DFT results

ordered Mg0.5Zn0.5O (No. 156), under biaxial strain of +2% in the (0001) plane, other dimensions fixed | HSE | calculated band gap: 3.26 eV; vs observed: Mg0.5Zn0.5O (alloy, P63mc): band gap 4.5 eV (film)
aluminum monoxycarbide (No. 166), ε_biax = +2% in the (11-20) plane | GGA-PBEsol | calculated band gap: 0.34 eV
GeSb4Se7 (No. 164) | TPSS (remark: doubtful: the gap is so narrow that the bands may be crossed or inverted) | calculated band gap: 0.10 eV
ZnSnTeO6 (No. 149), in the CdSnTeO6 lattice | HSE | calculated band gap: 2.83 eV
MgLuNi2P2 (No. 164) | HSEsol | calculated band gap: 0.00 eV
L11 PtPd | LDA (VWN) | calculated band gap: 0.00 eV
CaMg5Se6 (C2/m), at 2 GPa | HSE | calculated band gap: 3.09 eV
MgHg3Zn2S2Se4 (P1) | r²SCAN+D4 | calculated band gap: 0.68 eV